First-principles data

Task: estimate the GGA-PBE result for orthorhombic CeSmAl<sub>2</sub>O<sub>6</sub> (Pmc2<sub>1</sub>).
Answer: mass density 6.72 g/cc and ΔE vs. competing phases 10 meV/atom

Task: estimate the r²SCAN result for rhombohedral LiLaTc<sub>2</sub>O<sub>6</sub> (R-3).
Answer: mass density 6.25 g/cc, ΔE vs. competing phases 33 meV/atom and atomisation energy per atom 5.80 eV per atom

Task: estimate the r²SCAN result for L21 Ni<sub>2</sub>ZrGa.
Answer: mean atomic volume 13.9 A^3/atom
Measurements on it find a volume of 14.21 Å³/atom (diffraction).

Task: estimate the r²SCAN+rVV10 result for Tl2HgTe2 (Pbam).
Answer: mass density 8.39 g/cc, ΔE vs. competing phases 57 meV/atom and atomisation energy per atom 2.31 eV per atom

Q: What does r²SCAN give for orthorhombic TaRhSb (Pnma)?
A: The mean atomic volume is 17.5 A^3/atom.

Task: estimate the r²SCAN result for cubic Ta<sub>2</sub>TcRu (Fm-3m).
Answer: ΔE<sub>f</sub> -0.48 eV per atom

Task: estimate the r²SCAN+rVV10 result for rhombohedral Bi<sub>4</sub>Fe<sub>6</sub>O<sub>15</sub> (R3m).
Answer: ΔE<sub>f</sub> -1.46 eV per atom

Task: estimate the GGA-PBEsol result for rhombohedral KAcTe<sub>2</sub> (R-3m).
Answer: mass density 5.41 g/cc

Q: What does r²SCAN+rVV10 give for orthorhombic CsZnCl<sub>3</sub> (Pnma)?
A: The mass density is 3.56 g/cc and the atomisation energy per atom is 3.15 eV per atom.

Q: What does r²SCAN+rVV10 give for trigonal CaMg<sub>2</sub>Mn<sub>6</sub>P<sub>6</sub> (P-3m1)?
A: The mean atomic volume is 17.9 A^3/atom.

Task: estimate the G0W0 with the Bethe-Salpeter equation (from r²SCAN) result for rhombohedral Na<sub>3</sub>Mg<sub>2</sub>PCl<sub>4</sub> (R-3m).
Answer: G0W0-BSE energy of the first direct exciton 4.06 eV and calculated exciton binding energy included in the optical gap 0.47 eV

Task: estimate the r²SCAN+U result for Ba2FeWO6 (I4/mmm).
Answer: mass density 7.44 g/cc